Formula, Symmetry, Theory, Lattice parameter along the a axis [Å], measured
CeRu4Sb12, Im-3, HSE, 9.268, a = 9.272 Å